DFT results

crystal & symmetry & case & functional & remark & result & observed \\
\hline
KAg₂In₃(101̄0) surface & P6/mmm & - & DFT (r2SCAN) & perhaps lowered by a distortion & surface energy 0.5 J/m2 & - \\
ordered SrIn₁.₅Al₀.₅ & P3m1 & - & DFT (r2SCAN) & - & bulk modulus 41 GPa & - \\
sinoite (Si₂ON₂) & - & (110) slab & HSE06, as a correction to r2SCAN & - & electron affinity by HSE06 1.16 eV; ionisation energy by HSE06 at the most stable face 7.73 eV & - \\
Sc₄Te₄Se & I4/m & - & DFT (r2SCAN) & - & volume 27 Å³/atom & - \\
KLiBi₂S₄ & R3̄m & - & hybrid DFT (HSE06) & - & calculated least direct gap 2.14 eV & - \\
AuCu3-type NdPt₃(111) surface & - & - & DFT (r2SCAN) & - & adsorption energy of C by r2SCAN 1.234 eV; adsorption energy of CH3 by r2SCAN 0.06 eV; adsorption energy of C less that of CH3 by r2SCAN 1.17 eV & - \\
AuIn₃₁Te₁₆Se₃₂ & Cm & - & r2SCAN+rVV10 & - & density 5.16 g/cm³; energy above competing phases 34 meV/atom; cohesive energy 3.20 eV/atom; states at Fermi level 0.00 per eV per atom & - \\
2H-BaMnO₃ & P6₃/mmc & ion: O, by: vacancy, directions: 3 & HSE06 (on a learned potential's structures, which DFT didn't relax again where its forces were small, with any size correction from that potential's own relaxations, and in HSE06's lattice) & - & migration barrier for O by vacancies in all three directions, by HSE06 2.63 eV & - \\
ordered Sc₀.₁₂₅Ga₀.₈₇₅N(021) surface & Cm & - & DFT (r2SCAN) & - & surface energy 1.7 J/m2 & - \\
Ir₃Al₄ & Pnma & spin-restricted & DFT (r2SCAN) & - & formation energy -0.7 eV/atom & - \\
Sm₂O₃ & Immm & - & r2SCAN+rVV10 & - & bulk modulus 123 GPa & Sm2O3 (C2/m): bulk modulus 153 GPa (powder, pressure-volume equation of state) \\
Fe2P-type Pd₂Si(112̄1) surface & - & - & DFT (r2SCAN) & - & adsorption energy of whole H2O in r2SCAN -0.38 eV & - \\